Simulation summary

Measurements on GaNb4S8 (F-43m) find a volume of 19.15 Å³/atom (50 K, diffraction). Within r2SCAN, lacunar spinel GaNb4S8 is found to have a mean atomic volume of 19.4 A^3/atom. N2Pb3Sr7 [Cmmm] was studied in HSE06 (remark: without scattering by electrons; metallic, and in good metals electrons carry most of the heat; the lattice part leaves out scattering by electrons, so may be too high), where its lattice thermal conductivity κa at 300 K (Boltzmann transport, HSE06 hybrid functional) equals 2.06 W/(m K), its lattice thermal conductivity κb at 300 K from HSE06 BTE calculations equals 0.95 W/(m K), its BTE-predicted c-direction phonon thermal conductivity κph at 300 K in HSE06 equals 1.77 W/(m K), its mean lattice contribution to the thermal conductivity at 300 K with all elements monoisotopic (Boltzmann equation, HSE06) equals 1.59 W/(m K) and its HSE06 BTE lattice thermal conductivity κL in the best-conducting direction at 300 K equals 2.06 W/(m K). B20 GeRu [P2_13] was studied in Boltzmann equation in the hybrid HSE06, where its relative coherence contribution to the lattice thermal conductivity at 300 K (BTE, HSE06) equals 1.31 %, its lattice thermal conductivity anisotropy ratio κ_max/κ_min at 300 K (BTE, HSE06) equals 1.00, its phonon thermal conductivity κph in the direction where it is lowest, from the Boltzmann equation with HSE06 at 300 K equals 11.66 W/(m K), its average phonon linewidth-to-frequency ratio at 300 K from the Boltzmann transport equation with HSE06 equals 0.53 %, its average lattice thermal conductivity at 300 K from the Boltzmann transport equation (HSE06) equals 11.66 W/(m K) and its directionally averaged HSE06 κL at 300 K with 50 nm grains equals 6.2 W/(m K). Within HSE06, BeGeO4Pb [P6_3] is found to have a theoretical band-gap energy of 5.20 eV. CuMnO4V [Cmcm] was studied in r2SCAN+U, where its maximum on-site magnetic moment equals 4.21 Bohr magnetons, its magnetisation μ0M equals 0.00 T and its energy of the lowest non-ferromagnetic order relative to the ferromagnetic state equals -7 meV per magnetic atom. Within r2SCAN, the (001) facet of Al3Pd2Ti [P4/mmm] is found to have an E_surf of 1.96 J m⁻². Co4GaGe3 [R3] was studied in r2SCAN, where its bulk modulus B equals 172 GPa. Within r2SCAN, BaPtZn3 [Imma] is found to have a bulk modulus B of 63 GPa. InMoO4 [Cmmm] was studied in Boltzmann equation in r2SCAN+U, where its κC/(κP + κC) at T = 300 K (r2SCAN+U phonon BTE) equals 2.38 % and its average phonon linewidth-to-frequency ratio at 300 K from the Boltzmann transport equation with r2SCAN+U equals 2.34 %. Experimentally, Al0.25Ga0.75N (alloy) has an optical gap of 4.2 eV (film, nanostructure, 10 K, approximate absorption edge, waveguide layer in GaN quantum dot heterostructure, photoluminescence excitation). AlGa3N4 [Pm] was studied in HSE06, where its theoretical band-gap energy equals 3.73 eV. O7PbTi3 [P2_1/m] was studied in HSE06 with spin-orbit coupling where it matters, averaged at 300 K, over all directions, where its average effective mass of holes with the HSE06 hybrid functional equals 1.91 m_e. Within Boltzmann transport at a constant relaxation time (r2SCAN's bands fitted to HSE06's, with spin-orbit coupling), Cd4ZnS5 [Cmc21] (temperature: 600, bands: hse06, doping: 21) is found to have a maximum n-type power factor at 600 K (τ = 10 fs) of 4.7 μW/(cm K²), a best-axis power factor S²σ at optimal electron doping at 600 K for a relaxation time of 10 fs of 4.9 μW/(cm K²), an n-type power factor anisotropy at 600 K (best-axis peak over worst-axis value at the same doping) of 1.1, a Seebeck coefficient at 600 K and a hole concentration of 10²¹ cm⁻³ in the constant relaxation time approximation of 115.8 uV/K, a conductivity effective mass m*c at 600 K for a hole concentration of 10²¹ cm⁻³ of 1.36 m_e and a hole complexity factor at 600 K and p = 10²¹ cm⁻³ of 2.0. The (101) facet of Dy6GaNi2 [Immm] (no spin) was studied in r2SCAN, where its work function Φ equals 3.55 eV. BaMg2F6 [Pnma] was studied in an optimally tuned hybrid with spin-orbit coupling, where its theoretical band-gap energy equals 12.48 eV. When Al2O5Si (Pnnm) is measured, the linear thermal expansion coefficient is 6.2 10⁻⁶/K (andalusite, 293 to 1273 K) and the Grüneisen parameter is 1.283 (andalusite, 298 K). Al2O5Si [Pnnm] was studied in a learned potential, quasi-harmonic to first order, on a structure that the potential relaxed and DFT didn't, where its orientationally averaged coefficient of linear thermal expansion α at 300 K from a machine-learned interatomic potential equals 5.1 10⁻⁶/K, its average linear CTE (300–1000 K, MLIP) equals 6.9 10⁻⁶/K, its Grüneisen parameter γ at 300 K (MLIP) equals 1.01, its αV KT (300 K, ML potential) equals 2.39 MPa/K, its MLIP-predicted coefficient of thermal expansion αa at 300 K equals 9.2 10⁻⁶/K and its αb (300 K, MLIP) equals 5.8 10⁻⁶/K. Cr2AlB2 [Cmmm] was studied in Meep, on r2SCAN, where its wire-grid extinction ratio (ER) at λ = 193 nm equals 27.6 dB and its wire-grid polarizer transmittance at 193 nm equals 29 %. Within r2SCAN, As2Rh3Sr [C2/m] is found to have a theoretical density of 8.63 g/cm^3, an energy relative to competing phases of 3 meV per atom, an E_coh per atom of 4.74 eV/atom and an electronic density of states at the Fermi level N(EF) of 0.43 per eV per atom. Within r2SCAN, the (110) surface of Ba2ZnWO6 [Fm-3m] is found to have a VBM depth below vacuum of 5.79 eV. FSTb [P4/nmm] was studied in r2SCAN (remark: 4f levels left out), where its theoretical band-gap energy equals 1.68 eV. Within PBEsol, N4Sc4Zr [I4/m] is found to have a bulk modulus B of 179 GPa. TeO3 [R-3c] was studied in r2SCAN+rVV10, where its net spin moment equals 0.00 Bohr magnetons per atom. Within HSE06, Ba3Mo2O9 [R-3c] is found to have a net spin moment of 0.00 Bohr magnetons per atom. The (20-1) facet of KNb5Te8 [C2/m] was studied in r2SCAN+rVV10, where its E_surf equals 0.30 J m⁻². Within isotropic Eliashberg theory in r2SCAN, OSm3Zn [Cmcm] is found to have an isotropic Eliashberg Tc of 1.2 K.